formula; symmetry; theory; remark; result; observed
iron monoaluminide; Pm-3m; DFT (PBE); -; "isotropic shear modulus 97.1 GPa; isotropic Young's modulus 246 GPa; isotropic Poisson's ratio 0.268; elastic constant C11 252 GPa; elastic constant C12 139 GPa; elastic constant C13 139 GPa"; Young's modulus 263 GPa (ordered bcc)
orthorhombic perovskite strontium zirconium oxide; Pnma; B3LYP; -; formation energy -3.6 eV per atom; formation enthalpy -1778.2 kJ/mol (298 K)
Pd2ZrGa; Fm-3m; revPBE; -; lattice constant a 6.494 Å; a = 6.375 Å (polycrystal, powder XRD)
C15 LaRh2; Fd-3m; BEEF-vdW; -; lattice constant a 7.745 Å; a = 7.64 Å (experimental value quoted from earlier work)
mcconnellite (cuprous chromite); -; RPBE; the highest of several in any direction; LO phonon at Γ 672 cm⁻¹; -
lithium gallium oxide; Pna21; hybrid DFT (HSE06); -; calculated least direct gap 5.05 eV; band gap 5.6 eV (orthorhombic)
B2 cesium iodide; -; r²SCAN+D4; -; calculated band gap 4.6 eV; band gap 6.14 eV (9 K, three-photon spectroscopy)
cubic magnesium germanide; -; OFR2; -; "elastic constant C33 123 GPa; elastic constant C44 48.8 GPa; elastic constant C66 48.8 GPa"; C44 47 GPa (single crystal, 298 K, adiabatic)